Computed values

[MVS] CaCuSb (space group P63/mmc), neutral Sb vacancy, 24-atom cell: DOS within ~0.4 eV of E_F = 0.174 states/eV per atom
[PBE0@PBE] 2H-cadmium iodide, freestanding sheet, layer count 1: computed E_g (direct) = 4.343 eV [experimental value: CdI2 (P63mc): smallest direct gap 3.8 eV (at an unstated temperature, by optical reflectivity, on a single crystal)]
[optB86b-vdW] Li-Bi compound LiBi (space group #123), (1 1 0) surface plane, 11.8 Å slab (remark: doubtful): vacuum work function = 4.1 eV
[hybrid DFT (HSE06)] calcium copper oxide (CaCu2O3) (space group #59), Li_Ca defect, 1 in every 8 substituted (remark: doubtful: the cells may differ in a second way, such as a distortion that only some of them made, so their differences needn't come from the stated change): DOS within ~0.4 eV of E_F = 0.160 states/eV per atom